DFT results

MS0 predicts that CuCaP (space group P6<sub>3</sub>/mmc, hexagonal) has a theoretical band gap of 0.0 eV. In experiments on CuCaP (hexagonal, planar Cu-P sheets, P63/mmc), the band gap is 0.9 eV (film, optical transmission and reflection).

DFT-PBEsol gives In<sub>3</sub>Rh<sub>2</sub>Sc<sub>3</sub> (space group P-62m, hexagonal) a bulk modulus of 103 GPa.

optPBE-vdW predicts that P<sub>2</sub>Te<sub>5</sub> (space group Fdd2, orthorhombic) (remark: doubtful: it relaxed to a cell whose proportions differ from the given one's by over 8%) has an energy of formation of 0.2 eV/atom.

DFT-PBEsol gives TaLa<sub>2</sub>KS<sub>4</sub>O<sub>2</sub> (space group P-1, triclinic) a static permittivity of 28.

DFT-r2SCAN predicts that Al<sub>3</sub>Rh<sub>2</sub>Mn (space group P4/mmm, tetragonal) (in the unit cell of MnCo<sub>2</sub>Al<sub>3</sub>) (remark: without LO-TO splitting) has a top optical phonon of 463 cm-1.

evGW0@r2SCAN predicts that Al<sub>2</sub>Ga<sub>3</sub>AsSb<sub>4</sub> (space group Imm2, orthorhombic) (ε_[010] = -0.75%, uniaxial) has a theoretical band gap of 1.2 eV.

r2SCAN+D3(BJ)-ATM gives CsRbHgGeSe4 (space group I222) a static permittivity of 10.

DFT-r2SCAN predicts that Sn<sub>2</sub>Ni<sub>2</sub>CuAg<sub>3</sub> (space group Amm2, orthorhombic) has a theoretical band gap of 0.0 eV.